Simulation summary

Calculations on Zr substituting for Sc (8-fold site) in Sc5Te3 (space group P63/mcm) (5% Zr) with SOGGA yield a near-Fermi-level density of states (DOS, window half-width ≈ 0.4 eV) of 0.824 states/eV per atom.
Calculations on a neutral Sn vacancy in Ca4SnP (space group P4/mmm) (24-atom cell, from the pure elements) with PET-OMAD-S (machine-learned potential) yield a ΔEf of 2.81 eV.
With r²SCAN, we obtain for Cu at the Co position (Cu_Co) in Fe-Co-Pt-Ni compound FeCo2Pt5Ni2 (space group P4/mmm, No. 123) (25% Cu doping) (remark: doubtful: the run may have ended in a false, metastable or unconverged electronic or spin state) a near-Fermi-level density of states (DOS, window half-width ≈ 0.4 eV) of 0.839 states/eV per atom, a spin polarization P close to the Fermi level of -58.28 % and a net spin magnetization integrated over the cell of 19.87 Bohr magnetons.
Calculations on CsK3Mg2Pb2 (space group Pm) with PBEsol yield a near-Fermi-level density of states (DOS, window half-width ≈ 0.4 eV) of 0.492 states/eV per atom, a polycrystalline shear modulus in the Voigt-Reuss-Hill approximation of 6.55 GPa, a Hill-averaged Young's modulus of 16.68 GPa and a ν (Hill average) of 0.274.
Calculations on Sc at the Nb position (Sc_Nb) in niobium molybdenum carbide (Nb2Mo2C3) (space group C2/m, No. 12) (1 in every 8 substituted) with HSE06 yield a substitutional energy of -0.81 eV.
With r²SCAN, we obtain for a neutral Sr vacancy (site 1 of 2) in Sr4N2BrI (space group R-3m) (32-atom cell) a net spin magnetization integrated over the cell of 2 Bohr magnetons and a largest on-site spin moment of 0.614 Bohr magnetons.
Calculations on CsCl-type NiMn with HISS yield a near-Fermi-level density of states (DOS, window half-width ≈ 0.4 eV) of 0.121 states/eV per atom, a spin polarization P close to the Fermi level of 99.71 % and a largest on-site spin moment of 4.144 Bohr magnetons.
With r²SCAN, we obtain for a neutral vacant Y site (Va_Y) in yttrium indium nitride (YIn3N4) (space group Pm-3m, No. 221) (32-atom simulation cell) a near-Fermi-level density of states (DOS, window half-width ≈ 0.4 eV) of 0.561 states/eV per atom.
With HSE06, we obtain for BaPt2Zn2 (space group I4/mmm) a computed E_gap of 0.00 eV.
With HSE06, we obtain for the (111) surface of RuIr3 (space group Pm-3m) (4.4 Å film) a computed E_gap of 0.00 eV.
With HSE06, we obtain for the (001) facet of Mg-Ir-Zn compound Mg2Ir3Zn6 (space group C2/m, No. 12) (slab thickness = 9.5 Å) a work function Φ of 3.76 eV.
Calculations on La at the Ti position (La_Ti) in 1T-TiS2 (space group P-3m1, No. 164) (1 in every 9 substituted) with LDA (remark: doubtful: it includes the strain energy of another functional's geometry) yield a substitutional energy of 0.71 eV.
Calculations on Ta substituting for V in VWSn (space group I4/mmm) (1 in 10) with PET-MAD-S 1.6 (machine-learned potential) yield a substitutional energy of 0.30 eV.
Calculations on the Ir-Al-Sn compound Ir4Al3Sn3 (space group P2/m, No. 10) with r2SCAN+rVV10 yield a near-Fermi-level density of states (DOS, window half-width ≈ 0.4 eV) of 0.278 states/eV per atom.
Calculations on a neutral Ag-on-Al antisite in Zr2AgAl2 (space group P4/mbm) (40-atom cell) with HSE06 yield a near-Fermi-level density of states (DOS, window half-width ≈ 0.4 eV) of 0.382 states/eV per atom.
With r2SCAN+D3(BJ), we obtain for the (100) surface of AuAsO4 (space group I-4) (15.1 Å film) a valence band maximum below the vacuum level of 8.23 eV.
Calculations on Pd2Au3In2 (space group C2/m) with MACE-MPA-0 (machine-learned potential) yield a bulk elastic modulus of 105 GPa.
With r²SCAN, we obtain for As substituting for Ga in V2GaC (space group P63/mmc) (1 in 8) a substitutional energy of 0.17 eV.
With r²SCAN, we obtain for neutral H in an interstitial position (H_i) in tantalum manganese sulfide (TaMn2S6) (space group C2/m, No. 12) (27-atom simulation cell) a near-Fermi-level density of states (DOS, window half-width ≈ 0.4 eV) of 0.353 states/eV per atom, a spin polarization P close to the Fermi level of -28.08 %, a net spin magnetization integrated over the cell of 14.57 Bohr magnetons and a largest on-site spin moment of 2.830 Bohr magnetons.
Calculations on the (010) facet of lead tin mercury sulfide (Pb2Sn2HgS5) (space group Cm, No. 8) (slab thickness = 8.3 Å) with r²SCAN yield a surface energy per unit area of 0.17 J m-2.
Calculations on an atomically thin sheet of ordered SnS0.4Se1.6 (space group C2/m, No. 12) (thickness 1 layer) with PBEsol+D3 yield a computed E_gap of 0.92 eV. Experimentally, bulk SnS0.4Se1.6 (alloy, P-3m1) has a band gap of 1.41 eV (300 K, piezoreflectance).
With PBEsol, we obtain for a neutral vacant La site (Va_La) in cubic Laves phase LaAl2 (Al-rich limit, 24-atom supercell) a ΔEf of 0.62 eV.
Calculations on the (110) facet of Zr-Rh-Cu compound Zr5Rh4Cu (space group P4/mmm, No. 123) (slab thickness = 4.6 Å) with HISS (remark: doubtful: it includes the strain energy of another functional's geometry) yield a surface energy per unit area of 1.53 J m-2.
With r²SCAN, we obtain for mercury antimonide (HgSb2) (space group P-3m1, No. 164) a near-Fermi-level density of states (DOS, window half-width ≈ 0.4 eV) of 0.322 states/eV per atom.
Calculations on the (11-20) facet of Ba-Pt-Zn compound BaPtZn (space group P-6m2, No. 187) (slab thickness = 4.4 Å) with r2SCAN+SOC yield a work function Φ of 2.64 eV.
Calculations on the (100) surface of Rb2PBr5 (space group I4mm) (19.3 Å film) with PBEsol yield a surface energy per unit area of 0.10 J m-2.
Calculations on Cu2CrS4 (space group P-42m) with HISS yield a computed smallest direct gap of 1.540 eV.
With PBEsol, we obtain for Ni5GaBi (space group P4/mmm) a near-Fermi-level density of states (DOS, window half-width ≈ 0.4 eV) of 0.750 states/eV per atom.
With PET-OMat-S (machine-learned potential), we obtain for the V-W-Mo compound VW8Mo4 (space group R-3m, No. 166) a polycrystalline shear modulus in the Voigt-Reuss-Hill approximation of 125.3 GPa, a Hill-averaged Young's modulus of 326.3 GPa, a C11 of 436.8 GPa, a C12 of 188.4 GPa, a C13 of 197.8 GPa and a C33 of 428.3 GPa.
Calculations on Sr6S5Se (space group C2/m, No. 12) with r²SCAN yield a lattice constant a of 7.449 Å, a b of 12.90 Å and a c-axis lattice parameter of 7.448 Å.
With PBEsol, we obtain for TiSi3C4 (space group Cm) a formation enthalpy of -0.14 eV per atom.
With vdW-DF2, we obtain for the (001) facet of zirconium molybdenum germanide (ZrMoGe) (space group Pnma, No. 62) (slab thickness = 12.4 Å) (remark: doubtful: it includes the strain energy of another functional's geometry) a surface energy per unit area of 1.70 J m-2.